Simulation summary

r²SCAN gives orthorhombic lanthanum indate a V/N of 14.1 Å^3/atom. Measurements on LaInO3 (Pnma) find a volume of 13.97 Å³/atom (295 K, diffraction). r²SCAN gives LaSr2Si4 (Immm, No. 71) a V/N of 24.8 Å^3/atom. r²SCAN predicts that AlCa3Si3 (C2/m, No. 12) has a V/N of 22.6 Å^3/atom. r²SCAN predicts that Ti3C2 (P-3m1, No. 164) (ISPIN = 1) has a V/N of 12.1 Å^3/atom. r²SCAN predicts that Hf2Se (P63/mmc) has a V/N of 20.9 Å^3/atom. r²SCAN gives Er2Ni2Al (Immm) a V/N of 18.0 Å^3/atom. r²SCAN predicts that CuBa2O3 (Immm, No. 71) has a V/N of 17.0 Å^3/atom. r²SCAN predicts that ZnSc3N2 (P63/mmc) has a V/N of 14.3 Å^3/atom. r2SCAN+rVV10 gives stannite CdCu2GeTe4 a V/N of 28.2 Å^3/atom. r²SCAN predicts that V6C5 (P3112) has a V/N of 9.7 Å^3/atom. As measured, it has a volume of 9.79 Å³/atom (diffraction). r²SCAN gives B2 CoFe a V/N of 11.4 Å^3/atom. When it is measured, the volume is 11.66 Å³/atom (diffraction). r²SCAN gives Cr3Sr2As2O2 (I4/mmm, No. 139) a V/N of 17.0 Å^3/atom. r²SCAN gives Hf4C3N (R-3m) a V/N of 12.3 Å^3/atom. r²SCAN gives Y4Al2O (I4/mmm) a V/N of 24.1 Å^3/atom. r²SCAN gives Mg2PN3 (Cmc21) a V/N of 10.8 Å^3/atom. When it is measured, the volume is 10.87 Å³/atom (diffraction). r2SCAN+rVV10 predicts that GaZn2O2N (Cmc21, No. 36) has a V/N of 11.6 Å^3/atom. r²SCAN gives NiCo3 (P63/mmc, No. 194) a V/N of 10.6 Å^3/atom. r²SCAN gives half-Heusler NiScSb a V/N of 18.7 Å^3/atom. r²SCAN gives NiUAs2 (P4/nmm, No. 129) a V/N of 18.3 Å^3/atom. r²SCAN predicts that AlHf3C2 MAX phase has a V/N of 15.2 Å^3/atom. r2SCAN+rVV10 gives NiAs-type NiTe (P63/mmc) a V/N of 18.0 Å^3/atom. As measured, NiTe (P63/mmc) has a volume of 18.15 Å³/atom (diffraction). r²SCAN predicts that Zr3Ba8Sb4O24 (I4/mmm, No. 139) has a V/N of 14.7 Å^3/atom. r²SCAN predicts that pabstite (SnBaSi3O9) has a V/N of 13.9 Å^3/atom. As measured, SnBaSi3O9 (P-6c2) has a volume of 13.77 Å³/atom (diffraction). r²SCAN predicts that Al2Pd5Ho (I4/mmm, No. 139) has a V/N of 15.6 Å^3/atom.